Simulation summary

At the HSE level, Mn substituting for Si in MgSiO3 post-perovskite [Cmcm] (1 in 6) shows an energy of substitution of 3.30 eV. At the DFT-LDA level, NbRbCl6 [R-3m, rhombohedral] (remark: doubtful: it includes the strain energy of another functional's geometry) shows a heat of formation of -1.66 eV per atom. According to HSE, In2Rb2SeS3 [Pm, monoclinic] (remark: doubtful) has a reciprocal of the direction-averaged inverse hole effective mass of 0.778 m₀. At the PBEsol+DMFT level, an In-on-Ir substitution (In_Ir) in Ni7Ir [Fm-3m, cubic] (1 in 4) shows a max. long-lived d moment (PM state) of 0.498 Bohr magnetons and an instantaneous d-shell moment (maximum over sites) of 1.051 Bohr magnetons. According to r²SCAN, a Ni-on-Zn substitution (Ni_Zn) in zinc metagermanate ilmenite (1 in 8) has an energy of substitution of 0.98 eV. At the GGA-PBEsol level, the (010) surface of CdZn2STe2 [Imm2] (12.8 Å film) shows an electron affinity (EA) of 4.07 eV. According to HSEsol, a (100) film of In2AgAu6 (about 9 Å thick, with Cd for the outermost In) has a work function Φ of 4.45 eV. According to rVV10, Fe2YbGe2 [I4/mmm, tetragonal] (remark: 4f moments left out) has a density of states within about 0.4 eV of the Fermi energy of 0.819 states/eV per atom, a spin polarisation of the electronic states near the Fermi level of -32.13 % and a largest on-site spin moment of 1.732 Bohr magnetons. At the PET-OMat-S (machine-learned potential) level, Hf4KCs3Te8 [R3m, rhombohedral] shows a θD from elastic constants of 164.2 K. According to vdW-DF3-opt1, the (1 0 0) facet of Ba4AsBr5 [Immm, orthorhombic] (7.3 Å film) has a work function Φ of 3.17 eV. According to HISS+SOC, the (010) surface of Ag2CdSiSeTe3 [Cm] (17.5 Å film) (remark: doubtful: it includes the strain energy of another functional's geometry) has a surface energy per unit area of 0.36 J m⁻². At the GAM level, a neutral Zn vacancy (V_Zn) (next to 2 Ni and 7 Zn) in Zn6Ni [Cmcm, orthorhombic] (28-atom cell, Ni-rich) (remark: doubtful: it includes the strain energy of another functional's geometry) shows a defect formation energy of 1.84 eV. According to HISS, LaPd2Ga [R-3m] has a calculated band gap of 0.00 eV. According to PET-MAD-S 1.6 (machine-learned potential), ZnRh2Y2 [Immm, orthorhombic] has a shear modulus (VRH average) of 33.99 GPa, an isotropic Young's modulus in the Voigt–Reuss–Hill (VRH) scheme of 92.32 GPa and a Poisson's ratio from the Hill-averaged bulk and shear moduli of 0.358. According to optPBE-vdW, a neutral Ba vacancy (V_Ba) (site 1 of 2) in Nb2ScBa3O9 [P-3m1, trigonal] (30-atom cell, from the pure elements) (remark: doubtful: it includes the strain energy of another functional's geometry) has a defect formation energy of 3.52 eV. At the r²SCAN+D3(BJ) level, antimony selenoiodide [Pnma, orthorhombic] shows a heat of formation of -0.49 eV per atom. Experimentally, it has a formation enthalpy of -77.31 kJ/mol, or -0.2671 eV/atom (powder, 298 K, electromotive force). According to PET-OMAD-S (machine-learned potential), Y3Cu2 [Cmmm] has a heat of formation of -0.18 eV per atom. At the optB88-vdW level, Ba3Hf2BiO9 [P-3] (remark: doubtful: the average over energy may be far from the value at the Fermi level itself, and can even change the other way) shows a density of states within about 0.4 eV of the Fermi energy of 0.180 states/eV per atom. According to GGA-PBEsol, lutetium tantalate [C2/m, monoclinic] has a lowest optical-branch frequency at the BZ center (negative for an imaginary mode) of 53.52 cm^-1. At the r²SCAN+rVV10 level, the (1 1 0) facet of SnNiNb [F-43m, cubic] (6.3 Å film) shows a surface energy per unit area of 1.80 J m⁻². At the r²SCAN level, ZrSr5BaO8 [Immm, orthorhombic] shows a θD from elastic constants of 423.3 K. At the GGA-PBEsol level, Au5Ag3Ti4 [Imm2, orthorhombic] shows a volume of 16.7 Å3/atom. At the rVV10 level, I substituting for S in HfTaSSe3 [P3m1] (1 in 4) shows an energy of substitution of 0.03 eV. According to r²SCAN, a neutral Se interstitial (Se_i) in Zr3HfS4Se4 [P1, triclinic] (24-atom cell, from the pure elements) (remark: doubtful: it includes the strain energy of another functional's geometry) has a defect formation energy of 1.90 eV. At the r²SCAN+SOC level, W5Ta [C2/m, monoclinic] (remark: doubtful: it includes the strain energy of another functional's geometry) shows a heat of formation of -0.07 eV per atom. According to GGA-PBEsol, a Sc-on-Y substitution (Sc_Y) (next to 1 Bi, 2 P and 3 Te) in BiY6P2Te3 [P-1, triclinic] (1 in 18) has a unit cell dimension a of 4.145 Å, a b-axis length of 8.507 Å, a length of lattice vector c of 9.430 Å, an average distance from the impurity site to the 6 nearest atoms of 2.945 Å and an atomic volume change ΔΩ/Ω0 of -0.671 %. At the GGA-PBEsol level, a neutral P-on-Sb antisite (site 2 of 2) in Al7P2As3Sb2 [R3m] (56-atom cell) shows a calculated max. energy gap near EF of 0.340 eV and a calculated HOMO-LUMO gap of 0.340 eV. According to vdW-DF-cx, RbLi2Br3 [Immm] has a calculated band gap of 4.47 eV. According to r²SCAN, a Lu-on-Zr substitution (Lu_Zr) (7-fold site) in Zr5Te4 [I4/m, tetragonal] (1 in 15) has an energy of substitution of -0.13 eV. According to r²SCAN, a S-on-O substitution (S_O) in PbZrO4 [C2/c, monoclinic] (1 in 16) has a calculated max. energy gap near EF of 1.661 eV and a calculated HOMO-LUMO gap of 1.661 eV. At the MACE-MPA-0 (machine-learned potential) level, an O-on-N substitution (O_N) in Al3NP2 [Imm2, orthorhombic] (1 in 9) shows an energy of substitution of -2.34 eV. According to HSE, the (1 0 0) facet of Co5Rh4 [I4/mmm, tetragonal] (7.7 Å film) has a calculated band gap of 0.00 eV.